compound & space group & system & functional & atomic volume [Å³ per atom] & observed \\
\hline
NpSn3 & No. 221 & +3% (001) biaxial strain & PET-OMat-S (machine-learned potential) & 25.8 & unstrained NpSn3 (Pm-3m): volume = 24.77 Å³/atom (diffraction) \\